First-principles data

Compound, Space group, Case, experimental value, Functional, Remark, Result
orthorhombic V4O9, "Pnma, No. 62", -, volume 11.76 Å³/atom (diffraction), r2SCAN, -, mean atomic volume 12 A^3/atom
Y2PbSi, Amm2, -, -, r2SCAN, -, density 6.751 g/cm³; mean nearest-neighbor separation 2.933 Å; lattice constant a 4.125 Å; b 4.416 Å; c-axis lattice parameter 11.15 Å; average nearest-neighbor distance at the 2-coordinate Pb site 2.880 Å
tetragonal Mn3N2, "I4/mmm, No. 139", -, "ordered moment 3.4 μB (for Mn, 11 K, neutron powder diffraction)", PBEsol, not the ground state, DOS near E_F (about ±0.2 eV) 0.704 states/eV per atom; spin polarisation near the Fermi level -32.32 %; max. atomic spin moment m_s 2.721 Bohr magnetons; magnetocrystalline anisotropy per atom (positive favours an easy axis over an easy plane) -0.172 meV per atom; uniaxial magnetocrystalline anisotropy constant K_u (positive for easy axis) -2.964 MJ/m³; orbital moment of the most magnetic element -0.002 Bohr magnetons
orthorhombic Nb3GaN, "Cmcm, No. 63", -0.8% equibiaxial strain in (001), -, HSE06, -, DOS near E_F (about ±0.2 eV) 0.398 states/eV per atom; elastic strain energy 2.401 meV per atom; mean in-plane stress (negative in compression) -3.379 GPa